{"formula": "Ta2W4Ti", "sg": "R-3m", "xc": "r2SCAN meta-GGA", "300 K lattice-scattering resistivity in the basal plane [μΩ·cm]": 14.45, "phonon resistivity ρph parallel to c at T = 300 K [μΩ·cm]": 14.36, "electron-phonon coupling parameter": 0.538, "electron MFP at 300 K [nm]": 5.642}
{"formula": "Sc2TeSe", "sg": "P-6m2", "xc": "r2SCAN meta-GGA", "300 K lattice-scattering resistivity in the basal plane [μΩ·cm]": 57.62, "phonon resistivity ρph parallel to c at T = 300 K [μΩ·cm]": 42.64, "electron-phonon coupling parameter": 0.303, "electron MFP at 300 K [nm]": 4.912}
{"formula": "Zr2Se", "sg": "P4/nmm", "xc": "DFT (PBEsol)", "300 K lattice-scattering resistivity in the basal plane [μΩ·cm]": 65.40, "phonon resistivity ρph parallel to c at T = 300 K [μΩ·cm]": 183.8, "electron-phonon coupling parameter": 1.508, "electron MFP at 300 K [nm]": 2.937}
{"formula": "AlB2-type yttrium diboride", "xc": "r2SCAN meta-GGA", "300 K lattice-scattering resistivity in the basal plane [μΩ·cm]": 14.05, "phonon resistivity ρph parallel to c at T = 300 K [μΩ·cm]": 15.49, "electron-phonon coupling parameter": 0.411, "electron MFP at 300 K [nm]": 9.714, "expt.": "resistivity = 39 μΩ cm (AlB2 type, single crystal, in the basal plane), resistivity = 39 μΩ cm (300 K)"}